DFT results

Formula & Symmetry & System & Method & Remark & Result & experiment \\
\hline
orthorhombic ordered In$_{0.75}$Ga$_{0.25}$Te & Cmmm, orthorhombic & - & PBE & doubtful: it includes the strain energy of another functional's geometry & formation energy from the elements -0.25 eV atom⁻¹ & - \\
AlAsO4 & P3121 & +4.5% biaxial strain in the (0001) plane & PBEsol & - & cell parameter a 5.277 angstrom; unit-cell parameter c 11.13 angstrom; ρ$_{calc}$ 3.080 g/cm³; mean NN distance 1.707 angstrom; shortest Al–X distance (X in the first shell) 1.760 angstrom; longest Al bond length in the first coordination shell 1.761 angstrom & unstrained AlAsO4 (P3121): a = 5.027, c = 11.213 Å (293 K, diffraction), density = 3.25 g/cm³ \\
rhombohedral ordered Cd$_{0.5}$Zn$_{0.5}$Se$_{0.5}$Te$_{0.5}$ & R3m, rhombohedral & - & r2SCAN & - & cell volume per atom 28.7 Å³/atom & - \\
orthorhombic Pt$_2$Pd$_4$GeSi$_2$ & Amm2, orthorhombic & - & PBEsol & - & D(E) averaged from about 0.2 eV below to about 0.2 eV above E$_F$ 0.216 states/eV per atom & - \\
tetragonal MgLa$_2$Ni$_2$ & P4/mbm, tetragonal & under biaxial strain of +1% in the (001) plane & PBEsol & doubtful & D(E) averaged from about 0.2 eV below to about 0.2 eV above E$_F$ 0.796 states/eV per atom; energy relative to the unstrained structure 1.309 meV/atom & - \\
orthorhombic Re$_3$Fe$_3$Pt$_2$ & Amm2, orthorhombic & - & PET-OMat-S (machine-learned potential) & - & cell volume per atom 13.7 Å³/atom & - \\
monoclinic Ag$_3$Cu$_2$NiSn$_2$ & Pm, monoclinic & - & PBE & - & cell parameter a 5.037 angstrom; lattice parameter b 4.565 angstrom; unit-cell parameter c 5.828 angstrom; ρ$_{calc}$ 9.254 g/cm³; mean NN distance 2.754 angstrom; β (conventional cell) 90.85 deg & - \\
monoclinic PtIr$_2$NiSi$_4$ & Pm, monoclinic & - & LDA & doubtful: it includes the strain energy of another functional's geometry & formation energy from the elements -0.68 eV atom⁻¹ & - \\
Rb2CuCl4 & Cmce & - & vdW-DF-cx & - & largest local spin magnetic moment μ$_{spin}$ 0.453 Bohr magnetons & - \\
monoclinic AgCr$_3$O$_2$F$_6$ & P2$_1$/c, monoclinic & - & PBE+U & - & cell volume per atom 12.3 Å³/atom & - \\
rhombohedral ordered In$_{0.4}$Ga$_{0.6}$Sb$_{0.2}$As$_{0.8}$ & R3m, rhombohedral & - & PET-MAD-S 1.6 (machine-learned potential) & - & formation energy from the elements -0.32 eV atom⁻¹ & - \\
monoclinic CdHg$_2$Zn$_3$Te$_6$ & Cm, monoclinic & - & PBEsol & doubtful: the gap is so narrow that the bands may be inverted & effective mass of electrons 0.03 mₑ & - \\
RbMgBi & P4/nmm & on the lattice of KMgBi & r2SCAN & - & elastic constant C$_{13}$ 19.07 GPa; elastic constant C$_{33}$ 45.29 GPa; elastic constant C$_{44}$ 6.93 GPa; Poisson's ratio (Hill) 0.304; v$_L$ (polycrystal) 2.974 km s⁻¹; transverse acoustic velocity v$_T$ in polycrystalline form 1.580 km s⁻¹ & - \\
orthorhombic NbHf$_2$MoC$_4$ & Cmm2, orthorhombic & constrained to the NbW$_2$MoC$_4$ lattice & PBEsol & - & D(E) averaged from about 0.2 eV below to about 0.2 eV above E$_F$ 0.595 states/eV per atom & - \\
trigonal Hg$_2$PI & P3m1, trigonal & - & PBE+D3(BJ) & - & lowest ω$_{opt}$(Γ) (< 0 if imaginary) 21.85 cm^-1 & - \\
orthorhombic CSi$_{11}$ & Pmm2, orthorhombic & - & PET-OMAD-S (machine-learned potential) & - & formation energy from the elements 0.09 eV atom⁻¹ & - \\
NiCu7 & C2/m & - & PBEsol & - & cell volume per atom 11.3 Å³/atom & - \\
tetragonal ZrTa$_2$Nb$_2$N$_5$ & I4/mmm, tetragonal & - & PBEsol+SOC & doubtful: it includes the strain energy of another functional's geometry & formation energy from the elements -1.26 eV atom⁻¹ & - \\
trigonal IrCo$_2$ & P$\bar{3}$m1, trigonal & under biaxial strain of +1.6% in the (0001) plane & PBEsol & - & cell volume per atom 12.2 Å³/atom & - \\
rhombohedral ordered In$_{0.2}$Al$_{0.8}$Sb & R3m, rhombohedral & - & r2SCAN & doubtful: two programs disagree under PBEsol & effective mass of electrons 0.18 mₑ & - \\
Sr3Ti2HfO9 & P4/mmm & - & PBE & - & cell parameter a 4.025 angstrom; unit-cell parameter c 11.98 angstrom; ρ$_{calc}$ 5.828 g/cm³; mean NN distance 2.143 angstrom; shortest O–X distance (X in the first shell) 1.936 angstrom; longest O bond length in the first coordination shell 2.099 angstrom & - \\
trigonal PbSi$_5$C$_6$ & P31m, trigonal & - & PET-OMat-S (machine-learned potential) & without LO-TO splitting & highest-frequency Γ mode without LO–TO splitting 865 cm^-1 & - \\
monoclinic V$_5$P$_4$Br$_4$ & Cm, monoclinic & - & PBE & - & D(E) averaged from about 0.4 eV below to about 0.4 eV above E$_F$ 0.586 states/eV per atom & - \\
trigonal GeSi$_2$ & P$\bar{3}$m1, trigonal & ε_[1$\bar{1}$00] = +1.2%, uniaxial & PET-MAD-S 1.6 (machine-learned potential) & - & energy relative to the unstrained structure 1.257 meV/atom; σ (uniaxial, tension positive) 1.584 GPa & - \\